Formula & Symmetry & Case & measured & Theory & Remark & Result \\
\hline
SnAg$_2$CaSe$_4$ & I-4 & - & - & evGW0@r2SCAN & - & computed direct band gap 1.628 eV \\
Sn$_3$Pb$_3$SeS$_5$ & Cm & (100)-plane biaxial strain: -0.75% & - & mBJ & - & computed direct band gap 1.317 eV \\
ordered Zn$_{0.5}$Mg$_{0.5}$Se$_{0.25}$Te$_{0.75}$ & R3m & under uniaxial strain of +2% in the [11-20] direction & - & DFT-HSE06 & - & computed direct band gap 2.319 eV; strain energy 1.920 meV/atom; axial stress under uniaxial loading (tensile positive) 1.034 GPa \\
4H-ZnS & - & - & band gap = 3.85 eV (4H) & GLLB-SC & - & computed direct band gap 3.694 eV \\
zircon VScO$_4$ & - & - & optical gap = 3.49 eV (77 K, lowest band of the luminescence excitation spectrum) & GLLB-SC & - & computed direct band gap 4.683 eV \\
AuLaO2 & P63/mmc & - & - & DFT-PBEsol & doubtful: the gap is so narrow that the bands may be crossed or inverted & computed direct band gap 0.590 eV \\
InMgTlI$_2$Br$_4$ & C2 & using the TlCdInI$_2$Br$_4$ cell parameters & - & DFT-HSE06 & - & computed direct band gap 3.281 eV \\
Al2GeS & I-42d & -1.5% biaxial strain in the (110) plane & - & PBE0+SOC & - & computed direct band gap 2.642 eV; strain energy 4.625 meV/atom; mean biaxial stress (tension positive) -2.278 GPa \\
AuBa$_2$P & Fm-3m & (111)-plane biaxial strain: +1.5% & - & HISS+SOC & - & computed direct band gap 1.399 eV \\
Al$_3$PAsSb & C222$_1$ & - & - & DD-RSH-CAM & - & computed direct band gap 1.823 eV \\
defect chalcopyrite Ga$_2$CdTe$_4$ & - & - & - & DFT-HSE06 & - & computed direct band gap 1.932 eV \\
HgSr$_2$O$_2$Cl$_2$ & C2/m & - & - & r2SCAN+D3(BJ) & - & computed direct band gap 4.369 eV \\
C & Fd-3m & (110)-plane biaxial strain: +3% & unstrained C (diamond, Fd-3m): smallest direct gap = 7.4 eV (single crystal, 300 K, type IIa, optical) & DFT-HSE06 & - & computed direct band gap 6.147 eV \\
SeOF$_2$ & P1 & - & - & B3LYP & - & computed direct band gap 5.497 eV \\
ceria (CeO$_2$) & Fm-3m & (111)-plane biaxial strain: +1.5% & unstrained CeO2 (cubic fluorite, Fm-3m): smallest direct gap = 3.27 eV (powder, UV-vis absorption) & PBEsol+D3(BJ) & - & computed direct band gap 2.068 eV \\
ordered ZnSn$_{0.5}$Ge$_{0.5}$P$_2$ & I-4 & +2.4% [100]/[001] shear strain & - & MN15 & - & computed direct band gap 3.132 eV \\